Calculated properties

formula & symmetry & case & experiment & method & remark & computed band gap [eV] \\
\hline
RuAl$_2$Co & No. 225 & at 20 GPa & - & DFT (r2SCAN) & - & 0.00 \\
TiSnSe$_2$Te$_2$ & - & 2D slab, on the lattice of HfSnSe2Te2 & - & DFT-PBEsol & - & 0.00 \\
In$_4$Sb$_3$P & No. 215 & on the lattice of In4As3P & - & DFT (LDA) & - & 0.38 \\
MoRuSe$_2$Te$_2$ & No. 10 & at 1 GPa & - & DFT (LDA) & - & 0.00 \\
Hf$_2$WMo$_3$N$_6$ & No. 156 & -1.6% uniaxial strain along [0001] & - & r2SCAN+rVV10 & - & 0.00 \\
WMoTe$_4$ & - & 2D slab, +1.5% uniaxial strain in its plane, at right angles to a shortest lattice vector, other dimensions held & - & HSE06@PBE & - & 1.60 \\
1T-SnSe2 & P-3m1 & -1.5% uniaxial strain along [1-100] & unstrained SnSe2 (P-3m1): band gap 1.2 eV (300 K, optical absorption) & DFT-PBE & - & 0.28 \\
orthorhombic In8SeSTe6 & #35 & +3% uniaxial strain along [001], other dimensions held & - & PBE0 & - & 1.25 \\
antifluorite K$_2$Te & - & - & - & PBE0@PBE & - & 3.58 \\
PtFe$_5$ & No. 164 & - & - & revPBE & - & 0.00 \\
CrNBr & Cmmm & at 6 GPa & - & DFT-PBEsol & - & 0.00 \\
Nb$_4$AlTe$_8$ & No. 216 & - & - & DFT-PBE & - & 0.00 \\
AgCuCl$_2$ & No. 160 & at 6 GPa & - & MS2 & - & 0.69 \\
BiAlO$_3$ & No. 99 & - & - & HSE06@PBE & - & 3.01 \\
MnS & P63/mmc & on the lattice of MnSe & - & HSEsol & - & 2.45 \\
BeTeO4 & I-4 & - & - & GW (G0W0@PBE) & - & 5.33 \\
AlTaO$_4$ & No. 30 & - & - & DFT-PBEsol & - & 3.63 \\
Zn$_7$GeO$_8$ & No. 8 & - & - & HSE06@PBE & - & 1.27 \\
wurtzite AlSb & - & +1.5% shear strain between [11-20] and [0001] & unstrained AlSb (sphalerite, F-43m): band gap 1.6 eV (298 K) & HSE06@PBE & - & 1.58 \\
MgZn2Se3 & Imm2 & - & - & WC & - & 1.69 \\
VSe$_2$ & - & 2D slab, +1% biaxial strain in its plane & - & DFT (r2SCAN) & not the ground state & 0.00 \\
GaSbBr$_6$ & - & 2D slab, +1.5% biaxial strain in its plane & - & HSE06@PBE & - & 3.01 \\
tetragonal PbTiO$_3$ & - & +1.6% biaxial strain in the (110) plane & - & DFT (LDA) & - & 1.56 \\
CdCl$_2$ & No. 164 & - & CdCl2 (R-3m): band gap 6.4 eV (single crystal, near-normal-incidence reflectance) & HSE06@PBE & - & 4.78 \\